Computed values

orthorhombic Sr2PdO3 [Immm] | GW (G0W0 from r2SCAN) | calculated VBM–CBM gap: 2.2 eV
orthorhombic AgFe(SeO3)2 [Pna21] | r2SCAN+U | magnetic moment per atom: 0.0 μB/atom
monoclinic Cu2Ga2Se3S [C2], neutral Cu vacancy defect (VCu) | DFT (r2SCAN) | net magnetic moment of the vacancy supercell relative to the pristine supercell: 0.00 Bohr magnetons
K3Ca2BiO6 [C2/m], (10-1) surface | DFT (r2SCAN) | E_surf: 0.6 J m⁻²
Sc4GeN3 [P63/mmc] | DFT (r2SCAN) | bulk modulus B: 162 GPa
Ir6ZnAl5 [Cmmm] | DFT (r2SCAN) | ρ_calc: 14.00 g/cm³ | decomposition energy (negative if stable): -9 meV atom⁻¹ | cohesive energy (E_coh): 6.12 eV/atom | DOS at the Fermi level: 0.10 per eV per atom
monoclinic Ag2HgGeTe2Se2 [C2] | r2SCAN+rVV10 | enthalpy of formation: -0.1 eV/atom
triclinic Sm11Y5O24 [P1] | DFT (r2SCAN) | enthalpy of formation: -3.8 eV/atom
rhombohedral BaSrO2 [R-3m] | G0W0 from r2SCAN | calculated E_g (G0W0): 4.60 eV
tetragonal AgHg2AlS4 [I-42m] | a fit to the RPA's screening (on r2SCAN's bands) | range-separation parameter: 1.23 Å⁻¹
B1 strontium monoxide | vdW-DF-cx | cell volume per atom: 17 Å^3/atom; vs experiment: volume 17.01 Å³/atom (diffraction)
2H-gallium monoarsenide | DFT (r2SCAN) | magnetic moment per atom: 0.0 μB/atom
tetragonal Ag2SiP2 [I-42d] | DFT (r2SCAN) | modulus of rigidity (G): 41 GPa | Young's modulus of elasticity: 107 GPa
monoclinic Zn4V2O9 [P21], Rh atom occupying a vanadium lattice site (Rh_V) | the study of a defect (r2SCAN, against HSE06's band edges) | E_f(defect) at E_F = (E_V + E_C)/2 for the most favorable chemical potentials: 2.25 eV
tetragonal PdB2O4 [I-42d] | hybrid DFT (HSE06) | calculated VBM–CBM gap: 2.9 eV
trigonal MnCo3Ge2 [P-3m1] | DFT (r2SCAN) | enthalpy of formation: -0.2 eV/atom